DFT-PBEsol predicts that a (110) film of GeNiSi (about 8 Å thick) has a computed VBM–CBM gap of 0.00 eV.
PBE0@PBE predicts that antifluorite K₂PtCl₆ has a computed VBM–CBM gap of 3.88 eV.
HSE06+D3(BJ) gives Ag₂Ti₃TeP₆O₂₄ in #146 a computed VBM–CBM gap of 3.42 eV.
DFT (r2SCAN) gives WMoTe₄ in #51 a computed VBM–CBM gap of 0.87 eV.
DFT-PBE predicts that Pt3S2Se4 in C2/m has a computed VBM–CBM gap of 0.00 eV.
HSE06@PBE predicts that Mo₃SSe₃Te₂ in #8 has a computed VBM–CBM gap of 1.17 eV.
DFT-PBE gives a thin (101̄0)-oriented layer of ZnTe (thickness ≈ 11 Å, O substituted for the outermost Te) a computed VBM–CBM gap of 0.67 eV.
HSE06@PBE gives CsTlBi₂O₄ in #5 a computed VBM–CBM gap of 3.39 eV.
SCAN gives Hg₄TeS₃ in #215 a computed VBM–CBM gap of 0.00 eV.
hybrid DFT (HSE06) predicts that GeBi₂Te₄ in #160 (remark: doubtful: the step to a band edge, which was taken from another method's bands, may not hold here) has a computed VBM–CBM gap of 0.40 eV. When GeBi2Te4 (alloy, R-3m) is measured, the band gap is 0.18 eV (10 K, photon-energy-dependent ARPES).
PBE0@PBE predicts that moganite (SiO₂) in #15 has a computed VBM–CBM gap of 8.55 eV. In experiments on SiO2 (α-quartz, P3121), the band gap is 8.9 eV.
hybrid DFT (HSE06) predicts that BiSb in P2/m has a computed VBM–CBM gap of 0.00 eV.
WC gives TiCrO₄ in #31 a computed VBM–CBM gap of 0.00 eV.
hybrid DFT (HSE06) predicts that a (112̄0)-oriented In₂S₃ surface in #148 (12.9 Å thick layer) has a computed VBM–CBM gap of 2.05 eV. Experiment gives bulk In2S3 (β, I41/amd) a band gap of 2.0 eV.
DFT-PBEsol gives a (100)-oriented CuInF₄ surface in #12 (6.9 Å thick layer) a computed VBM–CBM gap of 0.00 eV.
DFT (LDA) gives CoNi₂Si₆ in #139 a computed VBM–CBM gap of 0.00 eV.
PBE0@PBE predicts that the (010) surface of InGaAlAs3 in Imm2 (10.3 Å film) has a computed VBM–CBM gap of 2.06 eV.
DFT-PBE predicts that a (110)-oriented AgNiCuAl surface in #99 (4.1 Å thick layer) has a computed VBM–CBM gap of 0.00 eV.
hybrid DFT (HSE06) predicts that a (112̄0)-oriented Be₃ZnS₂Te₂ surface in #160 (5.8 Å thick layer) has a computed VBM–CBM gap of 2.40 eV.
HSE06+D3(BJ)-ATM gives a (110)-oriented tetragonal AgGaS₂ surface (10.2 Å thick layer) a computed VBM–CBM gap of 2.65 eV. Measurements on bulk AgGaS2 (I-42d) find a band gap of 2.7 eV (300 K, thermal gap).
hybrid DFT (HSE06) predicts that a (010)-oriented Pb₅S₄Te surface in #12 (4.3 Å thick layer) has a computed VBM–CBM gap of 2.23 eV.
DFT (r2SCAN) gives a (100)-oriented Pb₄S₂SeTe surface in #12 (14.1 Å thick layer) a computed VBM–CBM gap of 1.45 eV.
HSE06@PBE gives Cs2TlInF6 in Fm-3m a computed VBM–CBM gap of 4.90 eV.
DFT (LDA) predicts that the (010) surface of Ge5STe4 in Cm (4.2 Å film) has a computed VBM–CBM gap of 0.80 eV.
DFT-PBE gives the (110) surface of NiSi2 in Fm-3m (7.6 Å film) a computed VBM–CBM gap of 0.00 eV.
DFT (r2SCAN) gives weberite-type Na₂NiAlF₇ a computed VBM–CBM gap of 3.36 eV.
PBE+D3(BJ) gives a (001)-oriented AlCu surface in #59 (20.7 Å thick layer) a computed VBM–CBM gap of 0.00 eV. Measurements on bulk AlCu (body-centered orthorhombic) find a band gap of 0 eV (metallic, no gap).
optB88-vdW predicts that an atomically thin sheet of TiSnS₄ in #12 (1 ML) has a computed VBM–CBM gap of 0.00 eV.
DFT-PBEsol gives a (100)-oriented perovskite YTiO₃ surface (11.4 Å thick layer) a computed VBM–CBM gap of 0.00 eV. Measurements on bulk YTiO3 (Pnma) find a band gap of 0.6 eV (single crystal, 4 K, absorption onset).
HSE06@PBE predicts that α-PbO2-type SnO2 in Pbcn has a computed VBM–CBM gap of 3.13 eV. Experimentally, SnO2 (Pbcn) has a band gap of 3.74 eV (film, optical transmission).
HSE06@PBE predicts that RbCl in Pm-3m has a computed VBM–CBM gap of 6.44 eV. In experiments on RbCl (NaCl type, Fm-3m), the band gap is 8.2 eV.
DFT-PBEsol predicts that ilmenite-type KSbO₃ has a computed VBM–CBM gap of 2.84 eV.